Calculated properties

Compound; Symmetry; Case; Functional; Result; lab value
alpha-cristobalite-like CO₂; -; -3.6% biaxial strain parallel to (001), zero out-of-plane strain; PBEsol; static k value 6.5; unstrained CO2 (Pa-3): static permittivity 2.12 (polycrystal, 96% dense, time-domain reflectometry)
trigonal Sn₃GeSe₈; P-3m1; -; PBE+D3(BJ); volume 24.7 Å³/atom; -